Calculated properties

Task: estimate the r2SCAN meta-GGA result for the neutral O vacancy (next to 6 Sc) in ZrSc3O (space group Cm) (supercell of 30 atoms).
Answer: average outward displacement of the defect's nearest neighbors 0.072 Å and maximum atomic displacement in the host lattice 0.115 Å

Task: estimate the r2SCAN meta-GGA result for anti-CdCl2-type yttrium hypocarbide.
Answer: heat of formation -0.5 eV per atom

Task: estimate the HSE06 hybrid DFT result for a neutral Si antisite on the Fe site (14-fold site) in Fe6BSi2 (space group P31m) (27 atoms per supercell, pure elements as reference) (remark: doubtful: it includes the strain energy of another functional's geometry).
Answer: E_form 1.6 eV

Task: estimate the r2SCAN meta-GGA result for the (010) surface plane of NiCoRu2Ge4 (space group Cm) (7.5 Å thick).
Answer: mean nearest-neighbor separation 2.360 Å, slab thickness between the outermost nuclei 6.195 Å and minimum interatomic distance 2.299 Å

Q: What does BEEF-vdW give for Ga incorporated on the Ge sublattice in natisite-type TiNa2GeO5 (1 in every 4 substituted) (remark: doubtful: it includes the strain energy of another functional's geometry)?
A: The ΔE_sub is 1.7 eV.

Task: estimate the PBEsol+DMFT result for MnAu9Ag2 (space group P4/mmm) (remark: not the ground state).
Answer: maximum PM-phase persistent d-shell moment 3.984 Bohr magnetons and largest unscreened (instantaneous) d-shell local moment 4.060 Bohr magnetons

Q: What does HSE06 hybrid DFT give for D024 Pd3Ti (space group P63/mmc)?
A: The volume per atom is 15 Å3/atom.
Experimentally, Pd3Ti (Pm-3m) has a volume of 13.94 Å³/atom (diffraction).

Task: estimate the r2SCAN meta-GGA result for a (010) film of PdZn5 (about 12 Å thick).
Answer: density of states N(E) averaged over approximately EF ± 0.2 eV 0.250 states/eV per atom

Task: estimate the GW (G0W0 from PBE) result for the (110) surface of Li2O (space group Fm-3m) (11.3 Å film) (remark: doubtful).
Answer: computed direct gap Eg,dir 5.837 eV

Q: What does DFT (PBEsol) give for europium (Eu) (space group P63/mmc)?
A: The magnetization M is 7.5 μB/atom.

Q: What does r2SCAN meta-GGA give for V3PO7 (space group R3m)?
A: The heat of formation is -2.6 eV per atom.

Task: estimate the GAM result for Si incorporated on the Al sublattice (next to 9 Al and 3 Mo) in Al5Mo (space group R-3c) (1 in every 40 substituted).
Answer: ΔE_sub -0.2 eV